Computed values

| Formula | Symmetry | System | Functional | Volume per atom [A^3/atom] | measured |
|---|---|---|---|---|---|
| wurtzite MnS | - | FM configuration | PBEsol | 21.3 | MnS (F-43m): volume = 21.95 Å³/atom (diffraction) |
| C₄H₁₂Br₄CuN₂ | C2/c | under an applied pressure of 3 GPa | HSE06+D3 | 10.7 | - |